Hg4SeS2Te (space group Pm, no. 6) by WC -> calculated VBM–CBM gap 0.00 eV
LiTlSSe (space group I212121) by MACE-MPA-0 (machine-learned potential) -> mean atomic volume 26.3 Å³ per atom
CsAuO2 (space group C2/m, no. 12) by SevenNet-0+D3(BJ) (machine-learned potential) (remark: without LO-TO splitting) -> top zone-centre optical mode 552 cm-1
Cu2ZnSnSe4 (space group P-42m) by r²SCAN -> DOS within ~0.4 eV of EF 0.188 states/eV per atom, ω_max(Γ) of the simulation cell 222.4 cm-1
GaSb3Se4Te2 (space group R3m, no. 160), biaxially strained by -0.8% in the (0001) plane by r²SCAN+rVV10 -> mean atomic volume 27.2 Å³ per atom
RbBiS2 (space group R3m, no. 160) by evGW0@r²SCAN -> calculated VBM–CBM gap 2.28 eV; vs lab value: RbBiS2 (R-3m): band gap 1.36 eV (300 K, thermal gap)
ZnTe (space group F-43m, no. 216), uniaxial strain ε = +0.5% along [111] by DFT-LDA -> calculated VBM–CBM gap 0.96 eV; vs lab value: unstrained ZnTe (F-43m): band gap 2.3 eV (300 K)
Lu3RhNi2 (space group P4/mmm, no. 123), at the lattice parameters of Sc3RhNi2 by HSE -> lowest optical phonon frequency at Γ (imaginary shown as negative) 68.99 cm-1